Computed values

ReO3-type AlF3; DFT (PBE) (remark: doubtful); directionally averaged hole effective mass (harmonic mean) 2.321 m_0
Li2CoMnO4 (P2/c); DFT (r2SCAN); largest single-site spin moment (m_max) 2.890 Bohr magnetons
NiAg2GeO4 (Pmm2, #25); vdW-DF2; electronic DOS in a window of about ±0.2 eV centered on the Fermi energy 0.238 states/eV per atom; spin polarization near the Fermi level 52.80 %; largest single-site spin moment (m_max) 0.808 Bohr magnetons
Bi2NiSiO6 (R3, #146); PBEsol+U (remark: doubtful); net spin moment 0.2 μ_B/atom
InSe (Pnnm, #58), lattice fixed to that of InS; DFT (PBEsol); lowest q = 0 optical phonon frequency ν_opt (minus sign if imaginary) 26.90 cm^-1
Pt8GeSi7 (Pm, #6), -2% strain applied along the [001] axis; SevenNet-l3i5 (machine-learned potential); ΔE vs. the undeformed cell 2.282 meV/atom; uniaxial stress σ (positive in tension) -2.392 GPa
PtLi2H4 (I4/mmm, #139); DFT (r2SCAN); conduction-band effective mass 0.36 m_0
Tl3AsSe3 (R3m, #160); DFT (r2SCAN); directionally averaged hole effective mass (harmonic mean) 0.445 m_0
SnCdAs2 (P-4m2, #115); revPBE; K0 47 GPa
naquite (FeSi), under biaxial strain of -1% in the (111) plane; hybrid DFT (HSE06) (remark: doubtful: the step to a band edge, which was taken from another method's bands, may not hold here); calculated smallest valence-to-conduction band gap at the same k-point 1.419 eV; vs experimental value: unstrained FeSi (cubic FeSi (B20), P213): smallest direct gap 0.07 eV (single crystal, 7 K, spectroscopic ellipsometry)
NbTi3N4 (P4/mmm, #123), +2.4% strain applied along the [110] axis; DFT (PBE); electronic DOS in a window of about ±0.2 eV centered on the Fermi energy 0.445 states/eV per atom; uniaxial stress σ (positive in tension) 11.75 GPa
GaIn2 (Cmmm, #65); DFT (LDA); electronic DOS in a window of about ±0.4 eV centered on the Fermi energy 0.412 states/eV per atom; total energy with respect to the Fmmm-ordered phase 12.28 meV/atom
GeS (F-43m, #216), 2 GPa; DFT (PBEsol); cell volume per atom 26 Å^3/atom; vs experimental value: GeS (Pnma) at ambient pressure: volume 20.54 Å³/atom (diffraction)
Co2Sr (Fd-3m, #227); DFT (LDA); electronic DOS in a window of about ±0.2 eV centered on the Fermi energy 1.607 states/eV per atom; spin polarization near the Fermi level -67.20 %; largest single-site spin moment (m_max) 1.259 Bohr magnetons; VRH shear modulus G 21.91 GPa; VRH-averaged elastic modulus E 60.74 GPa; elastic constant C11 115.0 GPa
Zn4CdS5 (R3m, #160), under biaxial strain of -1.2% in the (10-10) plane; Stillinger-Weber (force field); cell volume per atom 20 Å^3/atom
SnSiO4 (C2, #5), +1% strain applied along the [001] axis; MS2; conduction-band effective mass 0.62 m_0
InSb (P4/mmm, #123); DFT (r2SCAN); unit-cell edge length a 3.075 angstrom; unit-cell parameter c 6.098 angstrom; density 6.813 g cm⁻³; average nearest-neighbor distance 3.049 angstrom; vs experimental value: InSb (cubic, F-43m): density 5.775 g/cm³ (300 K)
Zr2Ba2N3F3 (P-4m2, #115); PET-MAD-S 1.6+D3(BJ) (machine-learned potential); cell volume per atom 16 Å^3/atom
MoWN2 (R3, #146); MACE-MPA-0 (machine-learned potential); K0 445 GPa
NbN (Fm-3m); DFT (r2SCAN); formation energy per atom -1.2 eV/atom; vs experimental value: NbN (phase not stated): formation enthalpy -59 kcal/mol, or -1.28 eV/atom (298 K)
rutile TiO2 (P42/mnm, #136), under biaxial strain of +3% in the (100) plane, other dimensions fixed; GFN1-xTB (tight binding); ΔE vs. the undeformed cell 17.64 meV/atom; mean in-plane normal stress in the tension-positive convention 9.572 GPa
quaternary Heusler CoFeMnGe; DFT (PBEsol); net spin moment 1.0 μ_B/atom; vs experimental value: saturation moment per atom 0.95 μB (quaternary Heusler, Y type, quoted from earlier experiment)
GeSi9C4 (Cm), +1% biaxial strain in the (100) plane; GFN1-xTB (tight binding); electronic DOS in a window of about ±0.4 eV centered on the Fermi energy 0.083 states/eV per atom; ΔE vs. the undeformed cell 2.409 meV/atom; mean in-plane normal stress in the tension-positive convention 2.543 GPa
ilmenite-type TaLiO3; DFT (PBEsol); density 7.036 g cm⁻³; average nearest-neighbor distance 1.959 angstrom; unit-cell edge length a 5.209 angstrom; unit-cell parameter c 14.21 angstrom; ⟨d⟩ from the Ta site to its 6 NNs 2.001 angstrom; vs experimental value: TaLiO3 (trigonal, R3c): density 7.451 g/cm³ (293 K)
CuAu-ordered Ga2PAs; GFN1-xTB (tight binding); cell volume per atom 23 Å^3/atom
MoTa3O8 (Cm), at 6 GPa; DFT (LDA); electronic DOS in a window of about ±0.4 eV centered on the Fermi energy 0.227 states/eV per atom
Hf2N2O (P21/m, #11); DFT (PBEsol); calculated VBM–CBM gap 1.1 eV
RhCo11 (Pmm2), at 10 GPa; DFT (PBEsol); electronic DOS in a window of about ±0.4 eV centered on the Fermi energy 1.088 states/eV per atom; spin polarization near the Fermi level -23.80 %; largest single-site spin moment (m_max) 1.615 Bohr magnetons
TaZrSiGe (Pmm2, #25), under biaxial strain of +1% in the (010) plane; DFT (PBEsol); cell volume per atom 17 Å^3/atom
TiHfPbSrO6 (Pmm2, #25), [100] axis strained by -3.6%, remaining dimensions unchanged; DFT (PBE); directionally averaged hole effective mass (harmonic mean) 0.490 m_0
NaK3Te2O8 (P-3m1, #164); SevenNet-0+D3(BJ) (machine-learned potential); formation energy per atom -1.5 eV/atom
In2NiS4 (Fd-3m, #227); PET-OMat-S (machine-learned potential); K0 69 GPa